DFT (PBE) run on ZrFePdSi2 (I-4m2) finished: a-axis length = 3.860 Å, unit-cell edge length c = 9.967 Å, ρ = 6.927 g/cm3, avg. NN distance rNN = 2.461 Å, closest atom–atom distance = 2.326 Å
PBE+D4 run on InGaN2 (P3m1), (11-20) surface, 5.0 Å film (remark: doubtful: it includes the strain energy of another functional's geometry) finished: surface energy = 1.72 J m-2
DFT (PBEsol) run on NiP2O6 (P-31m), (11-20) face, film 6.7 angstroms in thickness (remark: not the ground state) finished: net spin moment = 0.22 Bohr magnetons per atom
DFT-LDA run on InAuSn8 (C222) (remark: doubtful: the cell and its end members may not have kept one structure) finished: E_mix (ref. AuSn4 and InSn4, both Ccce) = -2.219 meV per atom
DFT (PBE) run on galena (PbS) (Fm-3m), neutral vacant S site, 32 atoms/cell (remark: doubtful: the moment doesn't fit the electron count, so bands are partly filled on this k-mesh) finished: total magnetic moment per cell = 0.750 μB, maximum spin magnetic moment on a single atom = 0.031 μB
DFT (PBE) run on Li3PS2Se2 (Fmm2), (1 1 0) face, film 14.4 angstroms in thickness finished: avg. NN distance rNN = 2.254 Å, separation of the film's two opposite outermost atomic planes = 13.95 Å, closest atom–atom distance = 2.000 Å
r2SCAN meta-GGA run on Zn2SnSiN4 (Pc) finished: hole conductivity effective mass (directional harmonic mean) = 0.915 m0
r2SCAN meta-GGA run on ordered W0.5Mo0.5N (P3m1) (remark: doubtful: it includes the strain energy of another functional's geometry) finished: ΔHf = -0.42 eV atom⁻¹
r2SCAN meta-GGA run on ordered Sn1.5Si1.5N4 (P-6), neutral vacant N site (next to 1 Si), vs. pure elements, 28 atoms/cell (remark: doubtful: the cell's symmetry or starting geometry may have kept it from a lower structure) finished: E_form = 1.88 eV
DFT (PBE) run on Zr3Si2 (P4/mbm) finished: ΔHf = -0.90 eV atom⁻¹; vs measured: formation enthalpy = -92 kcal/mol, or -0.798 eV/atom (tetragonal)
revPBE run on rutile SnO2 (P42/mnm), (001) surface, 6.4 Å film finished: calculated direct band gap = 0.794 eV; vs measured: bulk SnO2 (P42/mnm): band gap = 3.5 eV (approximate)
DFT (PBE) run on CsAlBr4 (Pnma), neutral vacant Br site (site 2 of 3), vs. pure elements, 24 atoms/cell finished: E_form = 3.19 eV
PBE+D3(BJ) run on TaAsCl (P-6m2), S substituting for Cl, 1 in 8 finished: a-axis length = 3.105 Å, unit-cell edge length c = 13.84 Å, average bond length at the dopant site (3 nearest neighbors) = 2.436 Å, volume change per atom = -0.426 %
r2SCAN+rVV10 run on MoCrS2Se2 (P3m1) finished: Hill shear modulus = 27.46 GPa, E_Hill = 69.51 GPa, elastic constant C11 = 193.4 GPa, elastic constant C12 = 51.39 GPa, elastic constant C13 = 16.55 GPa
MS2 run on Ta2WS6 (Cm) finished: density of electronic states g(E) within roughly 0.2 eV on either side of the Fermi level = 0.521 states/eV per atom
r2SCAN meta-GGA run on GaAl3O6 (R3) finished: calculated band gap Eg = 5.66 eV; vs measured: GaAl3O6 (alloy, R-3c): band gap = 7.88 eV (film, XPS energy-loss onset)
DFT (PBEsol) run on GeSi2 (P3m1), neutral Si vacancy (site 6 of 8), 36-atom cell, Si-rich finished: E_form = 3.17 eV
r2SCAN meta-GGA run on Zn2SSe (R3m), neutral Se vacancy (site 1 of 2), 32-atom cell finished: average nearest-neighbor outward relaxation at the defect site = -0.147 Å, maximum atomic displacement in the host lattice = 0.727 Å
DFT (PBEsol) run on WSiC2 (P3m1), neutral C vacancy (next to 1 Si and 3 W), 32-atom cell finished: average nearest-neighbor outward relaxation at the defect site = -0.176 Å, maximum atomic displacement in the host lattice = 0.213 Å
HSE06 hybrid DFT run on hexagonal Na3Bi (P6_3/mmc), neutral vacant Na site (11-fold site), 24 atoms/cell finished: calculated maximum gap around the Fermi energy = 0.268 eV, calculated energy gap between occupied and unoccupied states = 0.000 eV; vs measured: Na3Bi (P63/mmc): band gap = 0.36 eV (film, 1 layer, 5 K, scanning tunnelling spectroscopy)
DFT-LDA run on Si4Ge3C (P-43m) finished: density of electronic states g(E) within roughly 0.4 eV on either side of the Fermi level = 0.078 states/eV per atom, highest Gamma-point phonon wavenumber of the calculated cell = 580.6 cm^-1, E_mix (ref. SiGe and SiC, both F-43m) = 265.3 meV per atom
revPBE run on Zr2S2TeSe, free-standing 2D crystal finished: conduction band minimum below the vacuum level = 4.93 eV
DFT (PBEsol) run on HfMnGe (P-62m) finished: density of electronic states g(E) within roughly 0.2 eV on either side of the Fermi level = 0.865 states/eV per atom, near-EF spin polarization = -16.37 %, maximum spin magnetic moment on a single atom = 2.226 μB
DFT (PBE) run on Mn2FeSn (Ama2), (100) surface, 6.4 Å film finished: near-EF spin polarization = -33.53 %, maximum spin magnetic moment on a single atom = 3.365 μB